Computed values

When the (10-10) NiAs-type vanadium phosphide surface (10.7 Å film) is calculated with PBEsol, the computed band gap E_g is 0.00 eV.

When the point defect Nb_Hf (site 1 of 2) in Ni3Ti-type HfPt3 (1 in 8) is calculated with PET-OMAD-S (machine-learned potential), the energy of substitution is 2.08 eV.

When the (100) β-Bi2Pd surface (5.0 Å film) is calculated with RPBE, the WF is 3.94 eV.

We ran PET-OMat-S (machine-learned potential) on VWN2 (Imm2, no. 44) and found that its Voigt–Reuss–Hill shear modulus is 210.3 GPa and its aggregate Young's modulus Y (VRH) is 529.0 GPa.

When the (010) GaAl3As4 surface (Cm, no. 8) (6.0 Å film) is calculated with LDA, the mean distance to the closest neighbouring atom is 2.418 angstrom, the z_max − z_min of the slab's atomic positions is 4.412 angstrom and the closest atom–atom distance is 2.386 angstrom.

We ran PBEsol on the point defect Pb_Sn in Sr2HfSnO6 (C2/m, no. 12) (1 in 4) and found that its cell length a is 9.963 angstrom, its length of lattice vector b is 5.761 angstrom, its lattice parameter c is 5.791 angstrom, its ⟨d⟩ from the doped site to its 6 NNs is 2.140 angstrom and its per-atom volume change ΔV/V_0 is 1.246 %.

When B1 indium(III) nitride is calculated with PET-OMAD-S (machine-learned potential), the polycrystalline longitudinal sound velocity is 5.990 km s⁻¹, the transverse wave speed c_T in a polycrystalline solid is 3.420 km s⁻¹ and the elastic Debye temperature θ_D is 486.5 K. When InN (P63mc) is measured, the Debye temperature is 660 K (298 K).

When the point defect In_Al^× (site 4 of 5) in InAl5As6 (P3m1, no. 156) (48-atom cell) is calculated with HSE06@PBE, the computed largest gap near E_F is 1.638 eV and the computed energy separation between the highest filled and lowest empty states is 1.638 eV.

When the (001) CoPtNi surface (P2/m, no. 10) (19.2 Å film) is calculated with PET-OMat-S (machine-learned potential), the E_surf is 1.42 J m-2.

When MgTaVO6 (Amm2) is calculated with PBEsol, the ε(0) is 8.5.

We ran PBEsol on the point defect Fe_Zn in MgCd2ZnS4 (P3m1, no. 156) (1 in 4) and found that its maximum atom-resolved spin moment is 3.273 μ_B.

When W2MoSi6 (C222, no. 21) is calculated with PBEsol (remark: without LO-TO splitting), the highest-frequency Γ mode without LO–TO splitting is 423 cm^-1.

We ran PBE on the (11-20) BeGeAs2 surface (R3m, no. 160) (3.9 Å film) and found that its E_surf is 0.55 J m-2.

We ran PBEsol on the (001) surface of bcc Fe (Im-3m) (4.2 Å film) and found that its average DOS within approximately ±0.2 eV of the Fermi level is 1.146 states/eV per atom, its spin polarization near E_F is -71.42 % and its maximum atom-resolved spin moment is 3.140 μ_B.

We ran PBEsol on the point defect B_i^× in cubic zirconium mononitride (32-atom cell, N-rich) (remark: doubtful) and found that its defect formation energy is 3.93 eV.

When TaNbRu2 (P4/mmm, no. 123) is calculated with PET-MAD-S 1.6 (machine-learned potential) (remark: without LO-TO splitting), the highest-frequency Γ mode without LO–TO splitting is 193 cm^-1.

When SnSi2Ge3 (Imm2, no. 44) is calculated with PBE (remark: doubtful: the gap is so narrow that the bands may be inverted), the average electron effective mass is 0.12 m_0.

We ran vdW-DF-C09 on a sheet of WMoO6 (Pm, no. 6) (2 layers) and found that its cleavage energy E_cl is 0.57 J m-2.

We ran PBE on the (100) surface of Ni3Fe (I4/mmm) (7.1 Å film) and found that its E_surf is 2.28 J m-2.

We ran SevenNet-0+D3(BJ) (machine-learned potential) on the (010) surface of HfGeO4 (Cmmm) (10.0 Å film) and found that its E_surf is 1.51 J m-2.

When 3R-tungsten disulphide (R3m, no. 160) is calculated with SevenNet-l3i5+D3(BJ) (machine-learned potential), the cell volume per atom is 17.3 Å3/atom. When WS2 (R3m) is measured, the volume is 17.74 Å³/atom (diffraction).

When a sheet of WMoTeSe3 is calculated with PET-OMAD-S (machine-learned potential), the mixing energy relative to isostructural WMoTe4 and WMoSe4 sheets is -20.72 meV/atom.

When Co2PtSi6 (P-3m1, no. 164) is calculated with PW91, the computed band gap E_g is 0.00 eV.

When the point defect V_W^× (site 1 of 2) in WMoN2 (P3m1, no. 156) (32-atom cell, from the pure elements) is calculated with PBE (remark: doubtful), the defect formation energy is 0.08 eV.